Crystal & Space group & System & Method & Remark & Formation energy per atom [eV atom⁻¹] & experiment \\
\hline
In4Al2B2Sb3As5 & C2 & - & SCAN & doubtful: it includes the strain energy of another functional's geometry & -0.06 & - \\
Eu2STe & No. 123 & - & LAK & doubtful: it includes the strain energy of another functional's geometry & -1.91 & - \\
Al5Mo3 & No. 123 & - & r2SCAN & - & -0.16 & - \\
ZrGe2S2O4 & No. 1 & - & PBEsol & - & -1.65 & - \\
ZrHfPb3O7 & No. 107 & - & MACE-MPA-0 (machine-learned potential) & - & -2.37 & - \\
B1 YN & - & - & PBE & - & -1.73 & formation enthalpy = -71.5 kcal/mol (fcc, 298 K) \\
Mn2Cs2Sb2O7 & No. 44 & - & PBE+U & - & -1.81 & - \\
Zr3HfO8 & No. 166 & - & PBE & - & -3.39 & - \\
NiPdPtCo & No. 47 & - & PBEsol & - & 0.00 & - \\
V3Sr4NaO12 & No. 229 & - & PBE+U & - & -2.77 & - \\
NiS2O5 & No. 15 & - & PBE+U & - & -1.49 & - \\
PtCu2 & C2/m & - & LDA & doubtful: it includes the strain energy of another functional's geometry & -0.05 & - \\
InTe & No. 194 & - & revPBE & doubtful: it includes the strain energy of another functional's geometry & -0.23 & InTe (I4/mcm): formation enthalpy = -17.2 kcal/mol (298 K) \\
Ga3PSb2 & I4/mmm & - & r2SCAN+rVV10 & doubtful: it includes the strain energy of another functional's geometry & 0.10 & - \\
NiPdGe2 & No. 31 & - & LDA & doubtful: it includes the strain energy of another functional's geometry & -0.40 & - \\
ZrHfO3Se & No. 25 & - & vdW-DF-C09 & - & -2.98 & - \\
AlIn2N3 & No. 186 & - & PBEsol & - & -0.56 & - \\
AgK2F4 & No. 65 & - & PBEsol & doubtful: it relaxed to a cell whose proportions differ from the given one's by over 8% & -2.10 & - \\
AlBP2 & No. 51 & - & rev-vdW-DF2 & - & 0.12 & - \\
ScInN2 & Pna21 & - & PET-MAD-S 1.6+D3(BJ) (machine-learned potential) & - & -1.07 & - \\
TiTlCsBr6 & No. 156 & - & PBEsol & - & -1.42 & - \\
Bi2GaTl & No. 115 & - & vdW-DF-cx & doubtful & 0.03 & - \\
Co3Gd2Ge5 & No. 72 & - & PBE+U & - & -0.56 & - \\
NiPt & R-3m & - & r2SCAN & doubtful: it includes the strain energy of another functional's geometry & -0.12 & NiPt (P4/mmm): formation enthalpy = -19 kJ/mol (298 K, calorimetry) \\
NbLi2SbO6 & No. 146 & - & MACE-MPA-0 (machine-learned potential) & - & -2.19 & - \\
tetragonal Nb5Ge3 & - & - & PBEsol & - & -0.55 & - \\
Mo3WS8 & No. 6 & - & rev-vdW-DF2 & - & -0.84 & - \\
Ge11Si3 & Cm & - & LDA & doubtful: it includes the strain energy of another functional's geometry & 0.01 & - \\
cubic SrVO3 & Pm-3m & spins ferromagnetic & RPBE & doubtful: it includes the strain energy of another functional's geometry & -2.55 & - \\
SiGe & No. 44 & - & MACE-MPA-0 (machine-learned potential) & - & 0.01 & - \\
Al2Hf5C3 & No. 166 & - & PET-OMAD-S (machine-learned potential) & - & -0.79 & - \\
TaNb3CN3 & No. 25 & - & PET-OMat-S (machine-learned potential) & - & -0.85 & - \\